[r2SCAN] Sr2HfNbSe6 (space group P4/mmm, tetragonal): a = 5.134 angstrom, c-axis lattice parameter = 10.26 angstrom, D_calc = 5.653 g cm⁻³, mean nearest-neighbor separation = 2.771 angstrom
[r2SCAN] HfTa2VC3 (space group R3m, rhombohedral), -1% biaxial strain in the (0001) plane: a = 3.088 angstrom, c-axis lattice parameter = 30.56 angstrom, D_calc = 12.38 g cm⁻³, mean nearest-neighbor separation = 2.161 angstrom, distance from tantalum to the closest atom in its first coordination shell = 2.187 angstrom, distance from tantalum to the furthest atom in its first coordination sphere = 2.279 angstrom
[HSE06] Y3Sc3Al2N8 (space group R3m, rhombohedral): a = 3.220 angstrom, c-axis lattice parameter = 62.61 angstrom, D_calc = 5.031 g cm⁻³, mean nearest-neighbor separation = 2.250 angstrom
[r2SCAN] YWF6 (space group Fm-3m, cubic): a = 8.433 angstrom, D_calc = 4.284 g cm⁻³, mean nearest-neighbor separation = 2.060 angstrom, distance from yttrium to the closest atom in its first coordination shell = 2.173 angstrom, distance from yttrium to the furthest atom in its first coordination sphere = 2.173 angstrom
[PBE] Ca3Co3PbSn2 (space group Imm2): a = 4.621 angstrom, length of lattice vector b = 22.90 angstrom, c-axis lattice parameter = 7.352 angstrom
[r2SCAN] Ba2Li6In (space group P-3m1, trigonal), +3% uniaxial strain along [0001]: a = 6.404 angstrom, c-axis lattice parameter = 7.533 angstrom, D_calc = 2.676 g cm⁻³, distance from lithium to the furthest atom in its first coordination sphere = 3.979 angstrom
[r2SCAN] Ti5In11 (space group P4mm): a = 4.251 angstrom, c-axis lattice parameter = 18.15 angstrom, D_calc = 7.606 g cm⁻³, mean nearest-neighbor separation = 2.974 angstrom
[r2SCAN] KLaZrSnO6 (space group I-4, tetragonal), +1% biaxial strain in the (110) plane: a = 5.732 angstrom, c-axis lattice parameter = 8.384 angstrom, D_calc = 5.836 g cm⁻³, mean nearest-neighbor separation = 2.184 angstrom, distance from potassium to the closest atom in its first coordination shell = 2.766 angstrom, distance from potassium to the furthest atom in its first coordination sphere = 3.556 angstrom
[r2SCAN] Mg4HgTe5 (space group R-3m), at 1 GPa: a = 4.198 angstrom, c-axis lattice parameter = 51.80 angstrom, D_calc = 5.896 g cm⁻³, mean nearest-neighbor separation = 2.968 angstrom, distance from mercury to the closest atom in its first coordination shell = 3.041 angstrom, distance from mercury to the furthest atom in its first coordination sphere = 3.041 angstrom
[PBEsol] Fe9Ge (space group C2/m, monoclinic), +2.4% uniaxial strain along [001]: a = 11.92 angstrom, length of lattice vector b = 3.961 angstrom, c-axis lattice parameter = 4.996 angstrom, D_calc = 8.432 g cm⁻³, mean nearest-neighbor separation = 2.414 angstrom, distance from iron to the closest atom in its first coordination shell = 2.402 angstrom [experimental value: unstrained Fe0.9Ge0.1 (α solid solution, Im-3m): density 7.97 g/cm³ (heat treated at 1000 C)]
[r2SCAN] Ag2CuSnSe4 (space group I-4, tetragonal): a = 5.957 angstrom, c-axis lattice parameter = 11.48 angstrom, D_calc = 5.821 g cm⁻³, mean nearest-neighbor separation = 2.470 angstrom
[r2SCAN+D3(BJ)] C10H10Cl4N2Zn (space group P2_1/c, monoclinic): a = 7.684 angstrom, length of lattice vector b = 19.63 angstrom, c-axis lattice parameter = 9.269 angstrom, D_calc = 1.842 g cm⁻³, mean nearest-neighbor separation = 1.310 angstrom, ∠(a, c) of the conventional cell = 109.6 deg [experimental value: a = 7.651, b = 19.765, c = 9.501 Å (single crystal, 173 K, single-crystal X-ray diffraction, on the paper's own axes)]
[HSE06] MgHg3S4 (space group R3m, rhombohedral): a = 4.151 angstrom, c-axis lattice parameter = 40.50 angstrom, D_calc = 6.218 g cm⁻³, mean nearest-neighbor separation = 2.522 angstrom, distance from sulfur to the closest atom in its first coordination shell = 2.451 angstrom, distance from sulfur to the furthest atom in its first coordination sphere = 2.567 angstrom
[PBEsol] YFeIn (space group C2/m, monoclinic), at 6 GPa: a = 12.64 angstrom, length of lattice vector b = 3.745 angstrom, c-axis lattice parameter = 4.985 angstrom, D_calc = 7.508 g cm⁻³, mean nearest-neighbor separation = 2.480 angstrom, distance from indium to the closest atom in its first coordination shell = 2.649 angstrom
[HSE06] davemaoite (calcium metasilicate) (space group Pm-3m, cubic): a = 3.570 angstrom, D_calc = 4.240 g cm⁻³, mean nearest-neighbor separation = 1.933 angstrom, distance from oxygen to the closest atom in its first coordination shell = 1.785 angstrom, distance from oxygen to the furthest atom in its first coordination sphere = 1.785 angstrom [experimental value: density 4.23 g/cm³ (perovskite, 298 K)]
[PBEsol] rhombohedral Ba2BiSbO6: a = 6.071 angstrom, c-axis lattice parameter = 14.62 angstrom, D_calc = 7.486 g cm⁻³, mean nearest-neighbor separation = 2.179 angstrom [experimental value: a = 6.057, c = 14.781 Å (diffraction)]